Formula; Symmetry; System; experimental value; Functional; Remark; Result
LaNb2Al4; I4/mmm, No. 139; tantalum incorporated on the niobium sublattice (Ta_Nb), substitution level 1/8; -; r2SCAN+SOC; -; substitution energy E_sub 0.19 eV
MgTiAuAg; F-43m, No. 216; (110) face, 11.4 Å thick film; -; DFT-LDA; doubtful: it includes the strain energy of another functional's geometry; surface formation energy 1.46 J/m^2
Pt2PdSi4; R-3m; (10-11) surface, 9.9 Å film; -; GGA-PBEsol; -; surface formation energy 1.17 J/m^2
LaPd2Al4Si; P4/nmm, No. 129; -; -; HSE06 hybrid DFT; -; N(E) within ~0.4 eV of EF 0.285 states/eV per atom
Al5As2Sb3; Cm, No. 8; tin incorporated on the antimony sublattice (Sn_Sb) (site 2 of 2), substitution level 1/9; -; r2SCAN meta-GGA; doubtful; "M_tot per cell 0.105 μB; highest spin moment of any atom 0.012 μB"
Ni5GeS2; I4/mmm; neutral Ge-on-S antisite, 32-atom cell; -; DFT-LDA; -; N(E) within ~0.4 eV of EF 0.566 states/eV per atom
LaAgCu; C2/m, No. 12; (100) face, 8.1 Å thick film; -; HSEsol; -; N(E) within ~0.2 eV of EF 0.637 states/eV per atom
silver thioarsenate; Pmn21, No. 31; -; -; r2SCAN meta-GGA; -; E_form -0.17 eV atom⁻¹
HfRhAl; Pnma, No. 62; (010) face, 8.5 Å thick film; -; GGA-PBEsol; -; surface formation energy 2.06 J/m^2
SnHg3Se4; Pmn21, No. 31; -; -; rev-vdW-DF2; -; CBM effective mass 0.31 m_e
LaCrS3; Pnma, No. 62; -; -; HISS; -; "computed largest gap near EF 1.035 eV; computed HOMO-LUMO gap 1.035 eV; highest spin moment of any atom 3.006 μB"
RaSb2O6; P-31m, No. 162; -; -; PET-MAD-S 1.6+D3(BJ) (machine-learned potential); -; lowest zone-center optical phonon frequency (negative if imaginary) 92.61 cm^-1
In6AlGaSb8; Amm2; -; -; r2SCAN meta-GGA; -; E_form -0.24 eV atom⁻¹
CrPtPd6; P4/mmm; neutral Pd vacancy (site 2 of 2), 32-atom cell; -; r2SCAN+rVV10; -; "N(E) within ~0.4 eV of EF 1.203 states/eV per atom; electron spin polarization in an energy window around EF 38.79 %; highest spin moment of any atom 3.472 μB"
CaRuBi2O8; P2/m, No. 10; nitrogen incorporated on the oxygen sublattice (N_O) (site 1 of 3), substitution level 1/16; -; rVV10; -; N(E) within ~0.4 eV of EF 0.465 states/eV per atom
Ca2Zn3Ga4Si; P-4m2, No. 115; neutral gallium-on-zinc antisite (Ga_Zn) (4-fold site), 30-site supercell; -; r2SCAN meta-GGA; -; "mean outward NN displacement Δr around the defect 0.023 angstrom; maximum host-atom displacement 0.056 angstrom"
LiSr4TaNb2O12; I4/mmm, No. 139; -; -; HSE06 hybrid DFT; -; "density 5.866 g/cc; average nearest-neighbor distance 2.128 angstrom; a-axis lattice constant 8.030 angstrom; unit cell dimension c 8.045 angstrom; avg. distance from Ta to its 6 NNs 1.973 angstrom; avg. distance from Nb to its 6 NNs 1.970 angstrom"
Ni2GeSi; P21/m; (001) surface, 11.3 Å film; -; DFT-LDA; doubtful: it includes the strain energy of another functional's geometry; surface formation energy 1.83 J/m^2
Zr4CS; P2/m, No. 10; -; -; GGA-PBEsol; -; elastic-constant Debye temperature TD 367.0 K
ScZn2; P-62m, No. 189; magnesium incorporated on the scandium sublattice (Mg_Sc), substitution level 1/9; -; HSE06 hybrid DFT; -; N(E) within ~0.4 eV of EF 0.377 states/eV per atom
Zr4CuSe4S4; F-43m; (001) surface, 10.4 Å film; -; HSE06 hybrid DFT; doubtful: it includes the strain energy of another functional's geometry; surface formation energy 0.43 J/m^2
lithium gallate; I-42d, No. 122; (110) face, 4.7 Å thick film; bulk LiGaO2 (Pna21): band gap 5.6 eV (powder, optical band gap); HSE06 hybrid DFT; -; computed band gap Eg 4.15 eV
Sr2CaAg3; P-3m1; -; -; r2SCAN meta-GGA; -; N(E) within ~0.4 eV of EF 0.688 states/eV per atom
La4In2O; I4/mmm; (100) surface, 9.8 Å film; -; HSE03; -; computed band gap Eg 0.00 eV
titanium aluminide; I41/amd, No. 141; (001) face, 13.1 Å thick film; -; DFT-LDA; -; work function 4.29 eV
Au4Al; Cmmm, No. 65; -; -; r2SCAN meta-GGA; -; N(E) within ~0.2 eV of EF 0.270 states/eV per atom
RhCoAl2; P4/mmm; -; -; BEEF-vdW; -; magnetic moment 0.04 Bohr magnetons per atom
TaW3Se6Te2; P-6m2, No. 187; neutral missing tellurium atom (v_Te), 36-atom cell, μi = μi(pure element); -; PET-OMAD-S (machine-learned potential); doubtful: it includes the strain energy of another functional's geometry; formation energy E_f 2.52 eV
IrRhZnSi; F-43m, No. 216; -; -; DFT-LDA; -; "N(E) within ~0.2 eV of EF 0.467 states/eV per atom; average Fermi velocity 3.988 10⁵ m/s"
Ta2RuFe3; P63/mmc, No. 194; -; -; MACE-MPA-0 (machine-learned potential); -; E_form -0.19 eV atom⁻¹
Ga2S2Te; I41md, No. 109; -; -; r2SCANh; -; "computed largest gap near EF 3.065 eV; computed HOMO-LUMO gap 3.065 eV"
CuBS2; I-42d; Cd substituting for Cu, 1 in 10; undoped CuBS2 (I-42d): band gap 3.61 eV (powder, UV-Vis diffuse reflectance); HSE06 hybrid DFT; -; "computed largest gap near EF 2.622 eV; computed HOMO-LUMO gap 0.000 eV"